DFT results

As measured, ZrB2 (P6/mmm) has a cohesive energy of 7.11 eV per atom (hexagonal, atomization energy from thermochemical data at 298 K). At the RPA level, AlB2-type ZrB₂ [No. 191] (on the r2SCAN structure) shows a binding energy per atom relative to free atoms of 6.77 eV atom⁻¹.

At the revPBE level, Fe₄O₅ [No. 63] shows a Fe spin moment of 3.46 μ_B and an O spin moment of 0.16 μ_B.

At the DFT-PBE level, K₃Nb₂AsSe₁₁ [No. 9] shows a lattice parameter a of 15.255 Å, a unit-cell edge length b of 13.465 Å, a unit-cell parameter c of 10.068 Å and a β angle of 99.25 degrees.

At the BLYP level, skutterudite CoAs₃ shows a G_iso of 74.2 GPa, a polycrystalline elastic modulus E of 176 GPa, a Poisson's ratio of a randomly oriented polycrystal of 0.185, an elastic stiffness constant C11 of 204 GPa, an elastic stiffness constant C12 of 37.4 GPa and an elastic stiffness constant C13 of 37.4 GPa.

At the AM05 level, BaV₂O₆·H₂O [No. 19] shows a G_iso of 15.2 GPa, a polycrystalline elastic modulus E of 37.9 GPa, a Poisson's ratio of a randomly oriented polycrystal of 0.243, an elastic stiffness constant C11 of 53.2 GPa, an elastic stiffness constant C12 of 21.1 GPa and an elastic stiffness constant C13 of 15.1 GPa.

Measurements on LuMnO3 (P63cm) find a = 6.042, c = 11.37 Å (hexagonal, LuMnO3 type, 298 K, cooled from 1100 °C, X-ray diffraction). According to vdW-DF3-opt2, hexagonal LuMnO₃ [No. 185] has a lattice parameter a of 5.988 Å and a unit-cell parameter c of 11.441 Å.

Experiment gives SrH2 (Pnma) a formation enthalpy of -177.5 kJ/mol, or -0.6132 eV/atom (slightly distorted hcp, 298 K). According to vdW-DF2, cotunnite-type SrH₂ [No. 62] has a heat of formation of -0.71 eV atom⁻¹.

Experiment gives Li (Im-3m) a volume of 21.61 Å³/atom (293 K, diffraction). At the B3LYP level, Li [No. 229] shows a cell volume per atom of 20.1 Å^3/atom.

As measured, HfRh (Pm-3m) has a formation enthalpy of -192 kJ/mol (give or take 0.023). According to PET-MAD (a learned potential that was trained on r2SCAN), at its own relaxed structure and not DFT's, CsCl-type HfRh has a heat of formation of -0.88 eV atom⁻¹.

At the revPBE level, Cr₂GaC [No. 194] shows an elastic stiffness constant C33 of 293 GPa, an elastic stiffness constant C44 of 114 GPa and an elastic stiffness constant C66 of 111 GPa.

In the lab, SrO (Fm-3m) shows a bulk modulus of 88 GPa (rocksalt, adiabatic). At the vdW-DF3-opt2 level, B1 SrO shows a compression modulus of 93 GPa.

In the lab, Er2S3 (P21/m) shows a volume of 22.95 Å³/atom (diffraction). At the vdW-DF-cx level, δ-Er₂S₃ shows a cell volume per atom of 22.5 Å^3/atom.

Experimentally, LiBH4 (Pnma) has a formation enthalpy of -190.8 kJ/mol, or -0.3296 eV/atom (298 K). According to revPBE, LiBH₄ [No. 62] (remark: it relaxed far from the starting structure) has a heat of formation of -0.30 eV atom⁻¹.

At the PET-MAD (a learned potential that was trained on r2SCAN), at its own relaxed structure and not DFT's level, LuAu₂ [No. 139] shows a heat of formation of -0.89 eV atom⁻¹.

At the vdW-DF3-opt2 level, pyrite-type RhSe2 [Pa-3] shows a Rh spin moment of 0.00 μ_B.

Experiment gives YVO4 (I41/amd) a refractive index of 2.1 (tetragonal, single crystal, average index) and a size of the birefringence of 0.2268 (single crystal, at 589 nm, positive uniaxial). According to HSEsol, zircon-type YVO₄ (remark: of the electrons alone, at long wavelengths) has a refraction index of 1.95 and an optical birefringence of 0.176.